formula, space group, case, theory, remark, result, expt.
hexagonal La2O3, P-3m1, -, DFT (LDA), -, mean atomic volume 15.6 Å3/atom, La2O3 (Ia-3): volume = 18.62 Å³/atom (diffraction)
Li4BaP2 (lithium barium phosphide), R-3m, lattice fixed to that of Li4BaAs2, DFT (r2SCAN), -, calculated smallest valence-to-conduction band gap at the same k-point 1.737 eV, -
Sn3S2Se4, P-3m1, lattice fixed to that of Zr3S2Se4, r²SCAN+rVV10, -, lowest zone-center optical phonon frequency (negative if imaginary) 20.72 1/cm, -
ZrSe3 (zirconium selenide), P21/m, +3% (001) biaxial strain, r²SCAN+D3(BJ), -, lowest zone-center optical phonon frequency (negative if imaginary) 49.97 1/cm, -
NaLaIn2I6, R3, -, HLE17, doubtful, hole effective mass (harmonic mean over directions) 1.600 m_e, -
intermetallic Ta5Mo, P4/mmm, -, SOGGA, -, electronic DOS in a window of about ±0.4 eV centered on the Fermi energy 1.118 states/eV per atom, -
intermetallic NiPd3Co4, C222, -, DFT (PBEsol), -, lowest zone-center optical phonon frequency (negative if imaginary) 83.93 1/cm, -
ordered AlP0.25As0.5Sb0.25, I-4, -, DFT (PBEsol), -, mean atomic volume 23.7 Å3/atom, -
TaIrGe, F-43m, "+2.4% biaxial strain in the (110) plane, other dimensions held", SevenNet-l3i5 (machine-learned potential), -, "energy relative to the unstrained structure 25.00 meV atom⁻¹; average in-plane normal stress (+ tensile, − compressive) 8.802 GPa", -
AgCuSi (silver copper silicide), P-6m2, -, DFT (r2SCAN), -, electronic DOS in a window of about ±0.2 eV centered on the Fermi energy 0.283 states/eV per atom; ⟨v_F⟩ 8.544 10⁵ m/s, -
intermetallic BaAu, P63/mmc, lattice fixed to that of BaIr, hybrid DFT (HSE06), -, calculated band gap E_g 0.00 eV, -
delafossite CuInO2, R-3m, "+1.5% uniaxial strain along [11-20], other dimensions held", AM05, -, calculated band gap E_g 0.34 eV, -